Calculated properties

- ordered GaSbS1.5Te1.5, 2D sheet, constrained to the Sc2Sb2S3Te3 lattice: PBE (remark: doubtful) ionization potential 4.84 eV
- D022 niobium trialuminide, at a pressure of 1.5 GPa: PBE lattice parameter a 3.838 angstrom, c-axis lattice parameter 8.598 angstrom, ρ_calc 4.559 g/cm3, avg. NN distance rNN 2.714 angstrom, distance from aluminum to the closest atom in its first coordination shell 2.714 angstrom, distance from Al to its farthest first-shell neighbor 2.881 angstrom [observed: NbAl3 (I4/mmm) at ambient pressure: a = 3.841, c = 8.641 Å; NbAl3 (tetragonal, I4/mmm) at ambient pressure: density 4.46 g/cm³ (theoretical density)]
- WZr3SeTe7 [Pm]: LDA (remark: doubtful: it includes the strain energy of another functional's geometry) ΔEf -0.62 eV atom⁻¹
- GaB2N2P [P3m1, trigonal]: PET-OMAD-S (machine-learned potential) mean atomic volume 9.6 Å^3/atom
- ordered ZrSe0.5Te1.5 [P3m1, trigonal]: HSE06 calculated band gap Eg 0.00 eV
- MnFe3 [P-6m2]: LDA mean atomic volume 9.7 Å^3/atom
- BP [P63/mmc], -1% uniaxial strain along [1-100]: PBEsol calculated band gap Eg 0.00 eV [observed: unstrained BP (F-43m): band gap 2.0 eV (298 K)]
- RuSi2 [I4/mmm, tetragonal]: SCAN DOS within ~0.2 eV of EF 0.558 states/eV per atom, Fermi velocity averaged over the Fermi surface 5.310 10⁵ m/s
- AlIn2PAs2 [Imm2, orthorhombic]: RPBE electron effective mass m* 0.05 m₀
- antifluorite potassium sulfide: WC (remark: without LO-TO splitting) highest Γ-point phonon frequency 164 1/cm
- AuCoAs2S2 [P2_1, monoclinic], under biaxial strain of +3% in the (010) plane: PBE lattice parameter a 6.053 angstrom, lattice parameter b 5.793 angstrom, c-axis lattice parameter 6.142 angstrom, ρ_calc 7.245 g/cm3, avg. NN distance rNN 2.373 angstrom, distance from arsenic to the closest atom in its first coordination shell 2.346 angstrom
- Ga5InAs6 [Pmm2, orthorhombic], applied [001]–[100] shear of +4.5%: GFN1-xTB (tight binding) strain energy Es 5.115 meV/atom, shear stress τ 1.548 GPa
- ZrIn2N2S2 [P-6m2, hexagonal], at a pressure of 8 GPa: SevenNet-l3i5 (machine-learned potential) mean atomic volume 17.0 Å^3/atom
- RuSbS [P21/c], -0.75% uniaxial strain along [010]: PBEsol lattice parameter a 6.190 angstrom, lattice parameter b 6.062 angstrom, c-axis lattice parameter 6.198 angstrom, ρ_calc 7.848 g/cm3, avg. NN distance rNN 2.400 angstrom, distance from ruthenium to the closest atom in its first coordination shell 2.307 angstrom [observed: unstrained RuSbS (arsenopyrite type, P21/c): density 7.76 g/cm³ (298 K, X-ray density)]
- bismuth monotelluride (BiTe) [R-3m, rhombohedral], under biaxial strain of -0.5% in the (0001) plane: PBE DOS within ~0.2 eV of EF 0.693 states/eV per atom, strain energy Es 0.456 meV/atom, mean in-plane stress σ∥ (positive = tensile) -0.333 GPa
- ordered InP0.5As0.5 [P-4m2, tetragonal], +2.25% axial strain in the [001] direction: LDA strain energy Es 2.338 meV/atom, tension-positive uniaxial stress 1.250 GPa
- Nb3CP2 [R32, rhombohedral]: PET-OMat-S (machine-learned potential) lowest zone-center optical phonon frequency (negative if imaginary) 163.2 1/cm
- W2SiGeO8 [Pm]: LDA (remark: doubtful: it includes the strain energy of another functional's geometry) ΔEf -2.41 eV atom⁻¹
- A15 AlV3, FM: PBE ΔEf -0.14 eV atom⁻¹
- Zn7S4Se3 [R3m]: Stillinger-Weber (force field) mean atomic volume 21.1 Å^3/atom
- ordered Si1.5Ge0.5C [P3m1, trigonal]: PET-OMAD-S (machine-learned potential) (remark: without LO-TO splitting) highest Γ-point phonon frequency 866 1/cm
- Fe3N4 [Fd-3m, cubic], constrained to the Fe3O4 lattice: PBE+U (remark: doubtful) DOS within ~0.4 eV of EF 0.390 states/eV per atom, spin polarization around the Fermi energy 48.03 %
- ordered Hf0.25Ti0.75 [Imm2, orthorhombic], +1.2% axial strain in the [100] direction: PET-MAD-S 1.6 (machine-learned potential) mean atomic volume 18.9 Å^3/atom
- aluminum antimonide (AlSb) [F-43m, cubic]: PBE (remark: without LO-TO splitting) highest Γ-point phonon frequency 304 1/cm [observed: highest zone-centre phonon 319 cm⁻¹ (infrared reststrahlen reflectivity)]